r²SCAN+U gives barium magnesium molybdenum oxide (BaMg₂Mo₃O₁₂) (P2₁3) a formation energy of -2.40 eV per atom. r²SCAN+rVV10 predicts that CoB₂O₄F₂ (Cm) has a formation energy of -2.13 eV per atom. HSE gives Na2LuBiO4 (I-4m2) a formation energy of -2.04 eV per atom. r²SCAN gives the Zr-Be compound ZrBe₂ (Imma) a formation energy of -0.16 eV per atom. r²SCAN+rVV10 gives rubidium telluride (Rb₂Te₂) (Pbam) a formation energy of -1.03 eV per atom. r²SCAN predicts that the Pd-Pt-Ag compound PdPt₂Ag (R3̄m) has a formation energy of -0.04 eV per atom. r²SCAN gives CuCr2Se4 (Fd-3m) a formation energy of -0.71 eV per atom. r²SCAN predicts that La2Ru3Ge5 (Ibam) has a formation energy of -0.68 eV per atom. r²SCAN predicts that Be₃GaAsTe₃ (R3m) has a formation energy of -0.45 eV per atom. r²SCAN predicts that LiAlS2 (P41212) has a formation energy of -1.44 eV per atom. r²SCAN+rVV10 predicts that lead tetrafluoride (PbF₄) (I4/mmm) has a formation energy of -2.07 eV per atom. In experiments on PbF4 (I4/mmm), the formation enthalpy is -225.1 kcal/mol (single crystal, 298 K). r²SCAN predicts that K₂Ba₂OTe₂ (I4/mmm) has a formation energy of -1.89 eV per atom. r²SCAN+rVV10 gives La₄Cu₂O₄Se₃ (R3̄m) a formation energy of -2.66 eV per atom. GGA-PBE gives ordered Ta₀.₂Nb₀.₈B (Cmcm) a formation energy of -0.81 eV per atom. r²SCAN predicts that rhodium trioxide (RhO₃) (R3̄c) has a formation energy of -0.33 eV per atom. GGA-PBE gives ZrNiAl-type LaPtSn (no spin) a formation energy of -1.07 eV per atom. r²SCAN+rVV10 gives manganese carbodiimide (MnCN₂) (Pnma) a formation energy of -0.31 eV per atom. GGA-PBE gives W₆Co₇ mu phase a formation energy of -0.05 eV per atom. GGA-PBE gives the Dy-Pd-In compound Dy₂Pd₂In (P4/mbm) a formation energy of -0.87 eV per atom. r²SCAN gives the Ti-Ni compound Ti₅Ni₃ (I4/mcm) a formation energy of -0.26 eV per atom. r²SCAN+rVV10 predicts that rocksalt neodymium bismuthide has a formation energy of -1.22 eV per atom. In experiments on it, the formation enthalpy is -222.9 kJ/mol (give or take 0.022, at room temperature, by direct calorimetry). GGA-PBE predicts that A15 Zr₃Sn has a formation energy of -0.36 eV per atom. r²SCAN gives rhenium boride (Re₃B) (C2/m) a formation energy of -0.23 eV per atom. r²SCAN predicts that TiNi6Ge (P4/mmm) has a formation energy of -0.35 eV per atom. r²SCAN predicts that tin tantalum sulfide (SnTaS₃) (Pma2) has a formation energy of -0.87 eV per atom. GGA-PBEsol predicts that ordered TaW₀.₅Mo₁.₅P (C2) has a formation energy of -0.50 eV per atom. GGA-PBE predicts that iron chromium oxide (Fe₂CrO₆) (I2₁2₁2₁) has a formation energy of -1.44 eV per atom. r²SCAN gives D019 ZrNi₃ (no spin) a formation energy of -0.44 eV per atom. rev-vdW-DF2 gives BiSbSi₂Se₆ (R3) a formation energy of -0.36 eV per atom. r²SCAN+rVV10 gives cesium thallium bismuth arsenide (Cs₂TlBiAs₂) (Cmcm) a formation energy of -0.38 eV per atom. r²SCAN gives the Ta-Au-Zn compound TaAuZn (F4̄3m) a formation energy of 0.40 eV per atom. r²SCAN predicts that CsICl (I4/mmm) has a formation energy of -1.52 eV per atom.